Simulation summary

compound, space group, case, method, remark, result, experiment
BaCuSi, P4/nmm, "(100) surface, 8.3 Å film", rev-vdW-DF2, doubtful: it includes the strain energy of another functional's geometry, surface energy 0.8 J/m², -
monoclinic ScClI2, #12, -, r2SCAN+D3(BJ), -, lattice constant a 7.149 Å; lattice constant b 11.72 Å; lattice constant c 7.199 Å; density 3.874 g/cm³; mean distance to the nearest neighbour 2.688 Å; β of the conventional cell 108.1 °, -
hexagonal YNi3Si2, #194, "neutral point defect V(Si), cell size N_atoms = 36", PBEsol, -, density of states within about 0.4 eV of the Fermi level 0.629 states/eV per atom, -
triclinic MnCr2S4 (manganese thiochromite), #2, -, v2-sregTM, -, largest spin moment on one atom 3.954 μB, "MnCr2S4 (Fd-3m): ordered moment = 4.7 μB (powder, for Mn, 4.2 K, neutron diffraction)"